Calculated properties

Compound & Symmetry & Case & Theory & Remark & Result & measured \\
\hline
alpha-Li$_{3}$N & - & ε$_{biax}$ = -1% in the (0001) plane & AM05 & doubtful & ε$_{s}$ 10.8 & unstrained Li3N (P6/mmm): static permittivity = 10.5 (in the basal plane, infrared reflectivity) \\
FrK$_{2}$Ag$_{3}$Sb$_{2}$ & R$\bar{3}$m & at the lattice parameters of FrRb$_{2}$Ag$_{3}$Sb$_{2}$ & DFT-r2SCAN & - & C$_{33}$ 26.36 GPa; C$_{44}$ 13.22 GPa; Voigt-Reuss-Hill Poisson ratio ν$_{VRH}$ 0.252; longitudinal sound velocity v$_{l}$ (polycrystalline) 2.307 km s⁻¹; polycrystalline shear wave velocity 1.328 km s⁻¹; Debye temperature from elastic wave velocities 133.8 K & - \\
HfZrTi$_{2}$Pd$_{2}$ & I4/mmm & I4/mmm-type order, 80% pairs of dissimilar atoms & SevenNet-0 (machine-learned potential) & - & total energy minus that of the I4/mmm configuration in which 100% of pairs are unlike -0.457 meV atom⁻¹ & - \\
CoFeAs & P4/nmm & - & DFT-r2SCAN & - & E$_{f}$ -0.02 eV/atom & - \\
ZnGeSb & P$\bar{3}$m1 & - & PET-MAD-S 1.6 (machine-learned potential) & - & E$_{f}$ 0.05 eV/atom & - \\
Cu$_{2}$GaAlO$_{4}$ & P$\bar{3}$m1 & - & SevenNet-l3i5 (machine-learned potential) & - & atomic volume 10.8 Å^3/atom & - \\
1T-HfS$_{2}$ & P$\bar{3}$m1 & - & DFT-HSE06 & - & calculated minimum direct energy gap 2.768 eV & - \\
CsCl$_{3}$ & R$\bar{3}$m & - & DD-r2SCANH & - & calculated minimum direct energy gap 6.768 eV & - \\
NiPd$_{3}$ & Cmmm & - & DFT-PBEsol & - & lowest zone-center optical phonon frequency (negative if imaginary) 80.02 cm⁻¹ & - \\
SrPd$_{4}$O$_{8}$ & R$\bar{3}$m & ε$_{biax}$ = +3% in the (0001) plane & DFT-r2SCAN & - & atomic volume 15.5 Å^3/atom & - \\
Ga$_{5}$AlN$_{2}$Sb$_{4}$ & C2 & - & DFT (LDA) & - & electronic DOS in a window of about ±0.4 eV centered on the Fermi energy 0.186 states/eV per atom & - \\
Sr$_{2}$SeI$_{2}$ & P$\bar{3}$m1 & - & r2SCAN+D3(BJ) & - & atomic volume 38.9 Å^3/atom & - \\